Calculated properties

RbSbP2S6 (P2_1, No. 4) was studied in DFT-HSE06, where its computed bandgap energy equals 3.2 eV.
CaPtSi (I4_1md, No. 109) was studied in DFT-r2SCAN, where its computed bandgap energy equals 0.0 eV.
Na2AgAuF4 (P2/m, No. 10) was studied in DFT-HSE06, where its computed bandgap energy equals 3.1 eV.
sodium metaborate (NaBO2) (P2_1/c, No. 14) was studied in DFT-r2SCAN, where its computed bandgap energy equals 4.8 eV.
Within GW (G₀W₀@r2SCAN), ZnAl3ZrN5 (R3m) (start: r²SCAN) is found to have a computed bandgap energy of 2.6 eV.
lithium metaphosphate (LiPO3) (Ama2, No. 40) was studied in DFT-HSE06, where its computed bandgap energy equals 7.6 eV.
Tl2BaTe2 (P-3m1, No. 164) was studied in DD-RSH-CAM with spin-orbit coupling, where its computed bandgap energy equals 1.9 eV.
Within DFT-r2SCAN, LiNb(BO3)2 (R-3, No. 148) is found to have a computed bandgap energy of 3.8 eV.
LiBa2NF2 (Immm, No. 71) was studied in DFT-r2SCAN, where its computed bandgap energy equals 1.0 eV.
Within DFT-HSE06, LaVN3 (P1) is found to have a computed bandgap energy of 1.6 eV.
Within DFT-PBEsol, PdAsS (P213) is found to have a computed bandgap energy of 0.0 eV.
potassium hexafluoroplumbate (K2PbF6) (P31c, No. 159) was studied in DFT-HSE06, where its computed bandgap energy equals 5.5 eV.
Within DFT-HSE06, KMn2SbSe (I4mm, No. 107) is found to have a computed bandgap energy of 1.2 eV.
potassium metatitanate (K2TiO3) (Cmcm, No. 63) was studied in DFT-HSE06, where its computed bandgap energy equals 5.2 eV.
Within DFT-HSE06, germanium telluride (GeTe) (R-3m, No. 166) is found to have a computed bandgap energy of 0.1 eV. Measurements on GeTe (amorphous) find an optical gap of 0.5 eV (300 K, photon energy where absorption coefficient is 100 cm-1, optical absorption).
Within DD-r2SCANH with spin-orbit coupling, chalcopyrite ZnSiP2 (I-42d) is found to have a computed bandgap energy of 2.1 eV. When ZnSiP2 (I-42d) is measured, the band gap is 2.1 eV (chalcopyrite).
LiBe2F5 (C2) was studied in r2SCAN+rVV10, where its computed bandgap energy equals 8.6 eV.
Within DFT-r2SCAN, LiMg2Ga3 (P-3m1, No. 164) is found to have a computed bandgap energy of 0.0 eV.
Within G0W0 with spin-orbit coupling, dilead molybdate (Pb2MoO5) (C2/m, No. 12) is found to have a computed bandgap energy of 4.5 eV. When Pb2MoO5 (C2/m) is measured, the band gap is 4.25 eV (single crystal, optical absorption edge).
antifluorite rubidium oxide (Fm-3m, No. 225) was studied in DFT-HSE06, where its computed bandgap energy equals 2.8 eV.
Within DFT-HSE06, SrCdGe2O6 (R3, No. 146) is found to have a computed bandgap energy of 3.8 eV.
Within DFT-HSE06, LiH2SI (Pmma, No. 51) is found to have a computed bandgap energy of 4.7 eV.
Within DFT-PBEsol, Zr3HgN (Pm-3m) is found to have a computed bandgap energy of 0.0 eV.
Y3Pa2Ir2 (C2) was studied in DFT-r2SCAN, where its computed bandgap energy equals 0.0 eV.
Within DFT-HSE06, BaCd2I6 (P2/c) is found to have a computed bandgap energy of 3.4 eV.
Cu3PS4 (Pmn21) was studied in DFT-HSE06, where its computed bandgap energy equals 2.5 eV.
calcium tellurate (CaTeO4) (Pbcn, No. 60) was studied in GW (G₀W₀@r2SCAN), where its computed bandgap energy equals 5.3 eV.
K2Sr2Sb4I3 (I4/mmm, No. 139) was studied in optB86b-vdW, where its computed bandgap energy equals 0.0 eV.
SrSiN2 (P2_1/c, No. 14) was studied in r2SCAN+rVV10, where its computed bandgap energy equals 3.3 eV. Experimentally, SrSiN2 (P21/c) has an optical gap of 4.2 eV (roughly, at an unstated temperature).
strontium tellurite (SrTeO3) (Pc, No. 7) (treated as non-magnetic) was studied in DFT-r2SCAN, where its computed bandgap energy equals 3.4 eV.
RaW3P3 (P63/m) was studied in DFT-r2SCAN, where its computed bandgap energy equals 0.0 eV.
Na4BaSb2 (R-3m, No. 166) was studied in DFT-HSE06, where its computed bandgap energy equals 1.4 eV.